Calculated properties

Formula	Space group	Case	Functional	Remark	Net magnetic moment [μB per atom]	experiment
Li4Fe4As3Bi	P4mm, no. 99	-0.8% strain applied along the [001] axis	DFT (PBEsol)	-	0.11	-
LaMnO3	Pnma	+0.8% biaxial strain in the (001) plane	DFT (PBEsol)	-	0.78	-
Ca3Cu2FeO6	P4/mmm	+1.5% biaxial strain in the (001) plane, other dimensions held	DFT (PBEsol)	-	0.28	-
nickel zinc oxide NiZn5O6	P3m1, no. 156	-	DFT-LDA	-	0.17	-
RhNiCu intermetallic	P3m1, no. 156	in the unit cell of CoNiCu	vdW-DF2	-	0.33	-
D022 VPt3	I4/mmm	-1% uniaxial strain along [110]	DFT (PBEsol)	-	0.13	unstrained VPt3 (I4/mmm): saturation moment per atom 0.025 μB (4.2 K, high-field magnetization to 150 kOe)
iron zirconium germanide Fe4Zr4Ge7	Fmmm, no. 69	-	DFT (PBE)	-	0.15	-
VHI	P63/mmc, no. 194	under 6 GPa pressure	DFT (PBE)	-	1.00	-
Eu2FeAl8 intermetallic	P4/mmm, no. 123	-	PBE+U	-	0.00	-
hcp Sm	P63/mmc	-	DFT (PBEsol)	-	6.52	-
VMn3O8	R-3m	-	PBE+D3(BJ)	-	0.83	-
Ru3Nb2N5	R-3m	on the lattice of Ti3Nb2N5	DFT (PBE)	doubtful	0.17	-
SrRuO3	Imma	-	AM05	-	0.37	SrRuO3 (GdFeO3-type orthorhombic perovskite, Pnma): saturation moment per atom 0.32 μB (approximate)
barium monoferrite (BaFe2S4)	I4/m, no. 87	+2% strain applied along the [100] axis	DFT (PBE)	-	0.00	-
CrTaC2	R-3m	spins ferromagnetic	DFT-LDA	-	0.28	-
barium manganese molybdenum oxide Ba2MnMoO6	I4/mmm, no. 139	-	DFT (PBE)	not the ground state	0.47	-
FeF3 (iron(III) fluoride)	Pm-3m, no. 221	(001)-plane biaxial strain: +1.6%, cell clamped out of plane	PBE+U	-	1.25	-
rubidium potassium nickel fluoride Rb2KNiF5	P4/mbm, no. 127	-	PBE+U	-	0.22	-
VSiC2	P3m1, no. 156	in the unit cell of MoSiC2	RPBE	-	0.07	-
strontium manganese germanide Sr2Mn3Ge5	Ibam, no. 72	-	DFT (PBE)	-	0.92	-
Co2Pd	P-3m1	-1% biaxial strain in the (0001) plane	LDA (VWN)	-	1.21	-
Mo3Co intermetallic	P4/mmm, no. 123	in the unit cell of Fe3Co	LDA (VWN)	-	0.20	-
CoPd intermetallic	P4/mmm, no. 123	-	WC	-	1.11	CoPd (alloy, Fm-3m): saturation moment per atom 1.165 μB (magnetic induction)
strontium iridium palladium oxide Sr2IrPdO6	I4/m, no. 87	in the unit cell of Sr2IrNiO6	DFT (PBE)	-	0.19	-